Simulation summary

- SrCaSi4 in P-3m1: r2SCAN-L average volume per atom 22 A^3/atom
- 3R-MoSe2: CHGNet 0.3.0+D3(BJ) (machine-learned potential) lowest optical-branch frequency at the BZ center (negative for an imaginary mode) 127.2 cm-1
- Mg2CdO3 in Cmcm: DFT (PBEsol) theoretical smallest valence-to-conduction band gap at the same k-point 2.432 eV
- CaIn2S3O in Cm: SevenNet-0 (machine-learned potential) formation energy from the elements -1.2 eV atom⁻¹
- CsNaLa2O4 in P-6m2: DFT (r2SCAN) density 5.484 g/cm³, average nearest-neighbor distance 2.569 Å, cell parameter a 3.707 Å, lattice constant c 12.66 Å, ⟨dNN⟩ (Na site, 6-fold coordination) 2.709 Å
- Hg2Zn3S2Te3 in R3m, applied [1-100]–[11-20] shear of +4.5%: DFT (r2SCAN) (remark: without LO-TO splitting) highest Γ-point phonon frequency 309 cm-1
- Ag2H6N2IBr in Pm: r2SCAN+D4 average volume per atom 15 A^3/atom
- HfZrSi in Ima2: DFT (r2SCAN) (remark: without LO-TO splitting) highest Γ-point phonon frequency 344 cm-1
- Nb3WAl2 in P4/mmm: DFT (r2SCAN) electronic density of states near the Fermi level (within about 0.4 eV) 0.697 states/eV per atom, frequency of the highest optical mode at Γ in the computed cell 328.8 cm-1
- SrSi2 in R-3m: DFT (r2SCAN) average volume per atom 24 A^3/atom [lab value: SrSi2 (P4332): volume = 23.26 Å³/atom (diffraction)]
- VMnFeSn in F-43m: SCAN (remark: doubtful: a missing or small moment may come from starting with too little spin, or none) average volume per atom 13 A^3/atom
- Sn3Pb5O12 in P1: MACE-MPA-0 (machine-learned potential) average volume per atom 16 A^3/atom
- HfSSe in P3m1, at 6 gigapascals: r2SCAN+D3(BJ) change in cell volume -11.31 %
- Zr8Sn3Ge in I4mm: DFT (r2SCAN) formation energy from the elements -0.6 eV atom⁻¹
- PtCuZn in I4mm: HISS average volume per atom 13 A^3/atom
- RhCo5 in P4/mmm: AM05 electronic density of states near the Fermi level (within about 0.2 eV) 1.322 states/eV per atom, spin polarisation near the Fermi level -53.89 %, maximum atom-resolved spin moment 1.715 Bohr magnetons
- SrMgAg2In2 in P-3m1, +4.5% shear strain between [1-100] and [0001]: PET-MAD-S 1.6 (machine-learned potential) strain energy Es 2.001 meV per atom, shear stress σs 0.577 GPa
- La6MoO12 in R-3, at 4 gigapascals: DFT (PBEsol) theoretical smallest valence-to-conduction band gap at the same k-point 2.439 eV
- Cd2GeSiN4 in I-4, lattice fixed to that of Zn2GeSiN4: DFT (r2SCAN) lowest optical-branch frequency at the BZ center (negative for an imaginary mode) 109.1 cm-1, relative permittivity εr (electronic contribution, averaged over directions) 5.254, mean long-wavelength refractive index 2.292, Δn (ne − no) -0.026
- WNi in Cmcm: mBEEF electronic density of states near the Fermi level (within about 0.2 eV) 0.720 states/eV per atom
- MnOsAl in P4/nmm, -2% uniaxial strain along [100]: HLE17 electronic density of states near the Fermi level (within about 0.2 eV) 0.971 states/eV per atom
- CdHgZn4S4Se2 in Cm: SevenNet-l3i5 (machine-learned potential) bulk elastic modulus 58 GPa
- Ba2RuGaO6 in Fm-3m: DFT (PBEsol) (remark: not the ground state) GH 89.12 GPa, Hill-averaged Young's modulus 226.8 GPa, elastic modulus C11 257.3 GPa, elastic modulus C12 120.5 GPa, elastic modulus C44 106.4 GPa, maximum atom-resolved spin moment 1.555 Bohr magnetons
- HfZrB4 in Immm: DFT (PBEsol) (remark: without LO-TO splitting) highest Γ-point phonon frequency 802 cm-1